DFT results

Task: estimate the Stillinger-Weber (force field) result for CdZnS2 [P3m1].
Answer: atomic volume 22.2 A^3/atom

Q: What does SevenNet-l3i5 (machine-learned potential) give for RbLaZr2S6 [P4/mmm]?
A: The incompressibility is 76 GPa.

Task: estimate the HSE result for Ga2Al2NAs3 [R3m].
Answer: calculated bandgap 0.00 eV

Q: What does r²SCAN give for CoPt2Ni3Si6 [P4mm]?
A: The DOS within ~0.4 eV of EF is 0.238 states/eV per atom.

Q: What does DFT-LDA give for Ge2Ga2Te5 [P-3m1] ((0001) biaxial strain, ε = -2%)?
A: The atomic volume is 25.3 A^3/atom.

Q: What does DFT-LDA give for KNbO3 [Pm-3m] (uniaxial [111] strain of -1.2%)?
A: The calculated bandgap is 1.39 eV.

Task: estimate the rev-vdW-DF2 result for ordered Sn0.5Ge0.5S [Pmn21] (remark: doubtful).
Answer: electron effective mass 0.25 m_0

Q: What does GGA-PBEsol give for Sr2RuNbO6 [I4/m]?
A: The DOS within ~0.2 eV of EF is 0.332 states/eV per atom, the DOS spin polarization near EF is -70.61 % and the maximum atom-resolved spin moment is 0.749 μB.

Task: estimate the GGA-PBEsol result for a sheet of Sn3MgO4 (remark: doubtful).
Answer: lattice parameter b 7.481 Å

Task: estimate the GGA-PBE result for HfSiO4 [P-3m1].
Answer: hole effective mass (harmonic mean over directions) 1.379 m_0

Q: What does Stillinger-Weber (force field) give for ordered Cd0.2Zn0.8S [R3m] (uniaxial [0001] strain of +2%, laterally clamped)?
A: The strain energy is 2.824 meV atom⁻¹ and the σ_uniaxial (tensile > 0) is 2.053 GPa.

Q: What does GGA-PBEsol give for CsRbSr2I6 [P4/mmm]?
A: The ΔEf is -1.79 eV per atom.

Q: What does PET-OMat-S (machine-learned potential) give for MgCdZn2S4 [Amm2] ((010) biaxial strain, ε = +2.4%)?
A: The strain energy is 8.912 meV atom⁻¹ and the mean in-plane stress σ∥ (positive = tensile) is 2.615 GPa.

Q: What does PET-OMat-S (machine-learned potential) give for K2ReI6 [Fm-3m] (remark: not the ground state)?
A: The atomic volume is 42.4 A^3/atom.
Experimentally, K2ReI6 (Pc) has a volume of 38.75 Å³/atom (295 K, diffraction).

Q: What does GGA-PBEsol give for Ba2SrHf3O9 [Cmmm] (at 20 GPa)?
A: The unit-cell parameter a is 5.673 Å, the lattice parameter b is 16.99 Å, the c is 4.007 Å, the density is 8.955 g/cm3, the mean distance to the closest neighbouring atom is 2.162 Å and the Hf-site bond length averaged over the 6 nearest neighbours is 2.004 Å.

Q: What does GGA-PBE give for Fe3GeS4O [P-6m2]?
A: The magnetic moment is 1.24 μ_B/atom.

Task: estimate the RPBE result for RbFe2O6 [Fd-3m] (in the unit cell of RbOs2O6).
Answer: DOS within ~0.4 eV of EF 0.408 states/eV per atom, DOS spin polarization near EF -68.96 % and maximum atom-resolved spin moment 2.238 μB

Task: estimate the DFT-LDA result for In2SbAs [P4mm].
Answer: atomic volume 25.1 A^3/atom

Task: estimate the r²SCAN result for MnPt2Pd9 [P-3m1] (remark: doubtful).
Answer: magnetic moment 0.68 μ_B/atom

Q: What does GGA-PBE give for monoclinic CoGe ((001) biaxial strain, ε = +1.5%)?
A: The atomic volume is 13.7 A^3/atom.

Q: What does GGA-PBEsol give for RuIr4Co3 [P2] (under +4.5% shear between [001] and [010])?
A: The magnetic moment is 0.41 μ_B/atom.

Q: What does PBE+U give for BiRuO3 [P4mm]?
A: The DOS within ~0.2 eV of EF is 0.481 states/eV per atom.

Task: estimate the HSE06@PBE result for Zr3Se2S4 [P-1] (+1% equibiaxial strain in (001), other strain components zero).
Answer: calculated bandgap 1.69 eV

Q: What does GGA-PBE give for CdZnSSe [Pmm2] (uniaxial [010] strain of +2.4%)?
A: The calculated lowest direct band-gap energy E_dir is 0.944 eV.
In the lab, Cd0.5Zn0.5S0.5Se0.5 (wurtzite, P63mc) shows a band gap of 2.45 eV (film, 300 K, optical transmission).